Simulation summary

CaVSi2O7 (C2) / r2SCAN+U / shear elastic modulus 76.9 GPa / elastic modulus 199 GPa / Poisson's ratio (μ) 0.29 / ρ 3.49 g cm⁻³ / modulus of hydrostatic compression 156 GPa / universal anisotropy index A^U 0.61
SrAg2SnSi (I4mm) / r2SCAN / shear elastic modulus 33.0 GPa / elastic modulus 84.9 GPa / Poisson's ratio (μ) 0.29 / ρ 6.56 g cm⁻³ / modulus of hydrostatic compression 66.3 GPa / universal anisotropy index A^U 0.28
Ca2GeS3 (Immm) / r2SCAN / shear elastic modulus 40.8 GPa / elastic modulus 101 GPa / Poisson's ratio (μ) 0.23 / ρ 3.10 g cm⁻³ / modulus of hydrostatic compression 63.3 GPa / universal anisotropy index A^U 0.62
Ag5Pb2O6 (P-31m) / r2SCAN / shear elastic modulus 18.3 GPa / elastic modulus 51.9 GPa / Poisson's ratio (μ) 0.42 / ρ 8.80 g cm⁻³ / modulus of hydrostatic compression 105 GPa / universal anisotropy index A^U 2.6
C26H39Cl2N2O4Sc (C2) / r2SCAN+rVV10 / shear elastic modulus 5.4 GPa / elastic modulus 14.0 GPa / Poisson's ratio (μ) 0.31 / ρ 1.45 g cm⁻³ / modulus of hydrostatic compression 11.9 GPa / universal anisotropy index A^U 0.59
CuGa2Se4 (I-42m) / r2SCAN / shear elastic modulus 20.7 GPa / elastic modulus 53.8 GPa / Poisson's ratio (μ) 0.30 / ρ 5.27 g cm⁻³ / modulus of hydrostatic compression 43.9 GPa / universal anisotropy index A^U 1.1
Ba3Sr2Ga2 (C2/m) / r2SCAN / shear elastic modulus 8.3 GPa / elastic modulus 20.9 GPa / Poisson's ratio (μ) 0.27 / ρ 3.85 g cm⁻³ / modulus of hydrostatic compression 14.9 GPa / universal anisotropy index A^U 0.61
ZrNi9Sb2 (P4/mmm) / r2SCAN / shear elastic modulus 79.4 GPa / elastic modulus 209 GPa / Poisson's ratio (μ) 0.31 / ρ 9.44 g cm⁻³ / modulus of hydrostatic compression 187 GPa / universal anisotropy index A^U 0.19
C16H11AgF2N3O2P (P-1) / r2SCAN+rVV10 / shear elastic modulus 9.2 GPa / elastic modulus 24.2 GPa / Poisson's ratio (μ) 0.31 / ρ 1.90 g cm⁻³ / modulus of hydrostatic compression 11.3 GPa / universal anisotropy index A^U 25
Cs2GeSe3 (C2/m) / r2SCAN+rVV10 / shear elastic modulus 6.7 GPa / elastic modulus 17.5 GPa / Poisson's ratio (μ) 0.31 / ρ 4.31 g cm⁻³ / modulus of hydrostatic compression 14.7 GPa / universal anisotropy index A^U 3.8 [measured: Cs2GeSe3 (monoclinic): density = 4.248 g/cm³ (X-ray density)]
hexagonal ErPdAl / r2SCAN / shear elastic modulus 34.2 GPa / elastic modulus 92.8 GPa / Poisson's ratio (μ) 0.36 / ρ 8.62 g cm⁻³ / modulus of hydrostatic compression 107 GPa / universal anisotropy index A^U 1.7
Ti2CoSi2 (C2/m) / r2SCAN / shear elastic modulus 99.7 GPa / elastic modulus 249 GPa / Poisson's ratio (μ) 0.25 / ρ 5.08 g cm⁻³ / modulus of hydrostatic compression 167 GPa / universal anisotropy index A^U 0.28
Cu2TeS3 (Cc) / r2SCAN / shear elastic modulus 22.4 GPa / elastic modulus 59.1 GPa / Poisson's ratio (μ) 0.32 / ρ 4.82 g cm⁻³ / modulus of hydrostatic compression 54.1 GPa / universal anisotropy index A^U 2.1
Sr2CaZn (P4/mmm) / r2SCAN / shear elastic modulus 12.6 GPa / elastic modulus 31.0 GPa / Poisson's ratio (μ) 0.23 / ρ 2.99 g cm⁻³ / modulus of hydrostatic compression 19.0 GPa / universal anisotropy index A^U 0.17
WCr4Al (F-43m) / r2SCAN / shear elastic modulus 113 GPa / elastic modulus 295 GPa / Poisson's ratio (μ) 0.30 / ρ 9.16 g cm⁻³ / modulus of hydrostatic compression 251 GPa / universal anisotropy index A^U 0.04
NiIr2Sn4 (R-3m) / r2SCAN / shear elastic modulus 51.0 GPa / elastic modulus 136 GPa / Poisson's ratio (μ) 0.33 / ρ 11 g cm⁻³ / modulus of hydrostatic compression 134 GPa / universal anisotropy index A^U 0.73
Zr4Fe7Si6 (Im-3m) / r2SCAN / shear elastic modulus 96.4 GPa / elastic modulus 236 GPa / Poisson's ratio (μ) 0.22 / ρ 6.36 g cm⁻³ / modulus of hydrostatic compression 141 GPa / universal anisotropy index A^U 0.03
Sc4AsS3 (I4/mmm) / r2SCAN / shear elastic modulus 61.4 GPa / elastic modulus 153 GPa / Poisson's ratio (μ) 0.25 / ρ 3.95 g cm⁻³ / modulus of hydrostatic compression 101 GPa / universal anisotropy index A^U 0.97
Sc2Rh6P (Fm-3m) / r2SCAN / shear elastic modulus 64.5 GPa / elastic modulus 175 GPa / Poisson's ratio (μ) 0.36 / ρ 8.96 g cm⁻³ / modulus of hydrostatic compression 202 GPa / universal anisotropy index A^U 0.16
ordered LaZr0.5Ti0.5Ir (Ibam) / r2SCAN / shear elastic modulus 21.5 GPa / elastic modulus 59.9 GPa / Poisson's ratio (μ) 0.40 / ρ 9.37 g cm⁻³ / modulus of hydrostatic compression 95.9 GPa / universal anisotropy index A^U 1.0
orthorhombic CsPbBr3 (Pnma) / r2SCAN+rVV10 / shear elastic modulus 7.1 GPa / elastic modulus 18.9 GPa / Poisson's ratio (μ) 0.34 / ρ 4.92 g cm⁻³ / modulus of hydrostatic compression 18.1 GPa / universal anisotropy index A^U 2.4 [measured: Young's modulus = 15.8 GPa, density = 4.87 g/cm³ (orthorhombic, 300 K), bulk modulus = 15 GPa (orange 3D perovskite, single crystal, high-pressure single-crystal XRD)]
Rh3Zn (I4/mmm) / r2SCAN / shear elastic modulus 100 GPa / elastic modulus 264 GPa / Poisson's ratio (μ) 0.31 / ρ 11.4 g cm⁻³ / modulus of hydrostatic compression 235 GPa / universal anisotropy index A^U 0.61
Fe6CoGe (P4/mmm) / r2SCAN / shear elastic modulus 67.7 GPa / elastic modulus 178 GPa / Poisson's ratio (μ) 0.32 / ρ 8.14 g cm⁻³ / modulus of hydrostatic compression 159 GPa / universal anisotropy index A^U 3.6
YCoGe2 (Cmcm) / r2SCAN / shear elastic modulus 44.7 GPa / elastic modulus 119 GPa / Poisson's ratio (μ) 0.33 / ρ 6.95 g cm⁻³ / modulus of hydrostatic compression 114 GPa / universal anisotropy index A^U 0.31